Simulation summary

orthorhombic Al<sub>2</sub>B<sub>3</sub>N<sub>5</sub> (Imm2, no. 44), gallium on the boron site (site 2 of 2), substitution level 1/15 by mBEEF -> computed largest eigenvalue gap in the neighborhood of the Fermi level 3.893 eV, computed gap between the highest occupied and lowest unoccupied levels 3.893 eV
stannite CZGS (I-42m, no. 121), silicon on the copper site, substitution level 1/10 by HSE (remark: doubtful) -> computed largest eigenvalue gap in the neighborhood of the Fermi level 0.795 eV [experiment: undoped Cu2ZnGeS4 (stannite, I-42m): band gap = 2.25 eV (300 K, direct)]
cubic SrCaAgBi (F-43m, no. 216) by HSE (remark: doubtful) -> computed largest eigenvalue gap in the neighborhood of the Fermi level 0.616 eV, computed gap between the highest occupied and lowest unoccupied levels 0.616 eV
InGaO<sub>3</sub> II, vanadium on the gallium site, substitution level 1/6 by HSE -> computed largest eigenvalue gap in the neighborhood of the Fermi level 1.834 eV, computed gap between the highest occupied and lowest unoccupied levels 1.548 eV, net spin magnetisation per cell 2 μ_B, maximum atom-resolved spin moment 1.849 μ_B [experiment: undoped InGaO3 (β-Ga2O3 type, C2/m): band gap = 3.3 eV (approximate)]
Ag2CuPTe4 (I-4) by HSEsol -> computed largest eigenvalue gap in the neighborhood of the Fermi level 0.612 eV, computed gap between the highest occupied and lowest unoccupied levels 0.612 eV
rhombohedral barium orthovanadate (Ba<sub>3</sub>V<sub>2</sub>O<sub>8</sub>) (R-3m, no. 166), zirconium on the barium site (6-fold site), x_Zr = 16.7% by HSE (remark: doubtful: the cells may differ in a second way, such as a distortion that only some of them made, so their differences needn't come from the stated change) -> computed largest eigenvalue gap in the neighborhood of the Fermi level 2.736 eV, computed gap between the highest occupied and lowest unoccupied levels 2.736 eV [experiment: undoped Ba3V2O8 (R-3m): band gap = 3.8 eV (powder, diffuse reflectance)]
BiSb5Se3Te6 (P3m1), neutral Bi-on-Se antisite (next to 6 Sb), 45-atom cell by CAM-B3LYP -> computed largest eigenvalue gap in the neighborhood of the Fermi level 0.460 eV, computed gap between the highest occupied and lowest unoccupied levels 0.000 eV
rhombohedral ordered GaP<sub>0.75</sub>As<sub>0.25</sub> (R3m, no. 160) by HISS -> computed largest eigenvalue gap in the neighborhood of the Fermi level 2.282 eV, computed gap between the highest occupied and lowest unoccupied levels 2.282 eV [experiment: GaP0.75As0.25 (alloy, F-43m): band gap = 2.12 eV (300 K, indirect, single-crystal epitaxial film, optical measurement)]
orthorhombic ordered Ge<sub>0.125</sub>Si<sub>0.875</sub> (Pmn2<sub>1</sub>, no. 31) by WC -> computed largest eigenvalue gap in the neighborhood of the Fermi level 0.417 eV, computed gap between the highest occupied and lowest unoccupied levels 0.417 eV
fergusonite lutetium niobate (C2/c, no. 15) by RS-DDH -> computed largest eigenvalue gap in the neighborhood of the Fermi level 5.592 eV, computed gap between the highest occupied and lowest unoccupied levels 5.592 eV
trigonal Ac<sub>2</sub>NOCl (P3m1, no. 156) by DD-r²SCANH -> computed largest eigenvalue gap in the neighborhood of the Fermi level 3.512 eV, computed gap between the highest occupied and lowest unoccupied levels 3.512 eV
orthorhombic In<sub>2</sub>GaAl<sub>4</sub>P<sub>7</sub> (Imm2, no. 44) by vdW-DF3-opt1 -> computed largest eigenvalue gap in the neighborhood of the Fermi level 1.300 eV, computed gap between the highest occupied and lowest unoccupied levels 1.300 eV
monoclinic Rb<sub>3</sub>KCu<sub>2</sub>P<sub>2</sub> (Pm, no. 6), neutral phosphorus-site vacancy (8-fold site), cell size N<sub>atoms</sub> = 32 by GW (G0W0 from r²SCAN) (remark: doubtful) -> computed largest eigenvalue gap in the neighborhood of the Fermi level 0.740 eV, computed gap between the highest occupied and lowest unoccupied levels 0.740 eV
CuGaTi2O6 (R3), Mn substituting for Cu, 1 in 4 by r²SCAN -> computed largest eigenvalue gap in the neighborhood of the Fermi level 0.937 eV, computed gap between the highest occupied and lowest unoccupied levels 0.000 eV
tetragonal PbTiO3 (P4mm) by GW (G0W0 from r²SCAN) -> computed largest eigenvalue gap in the neighborhood of the Fermi level 3.922 eV, computed gap between the highest occupied and lowest unoccupied levels 3.922 eV
pyrite-type SnO2 (Pa-3), Ir substituting for Sn, 1 in 8 by mBJ -> computed largest eigenvalue gap in the neighborhood of the Fermi level 0.796 eV, computed gap between the highest occupied and lowest unoccupied levels 0.000 eV [experiment: undoped SnO2 (rutile, P42/mnm): band gap = 3.54 eV (298 K, direct)]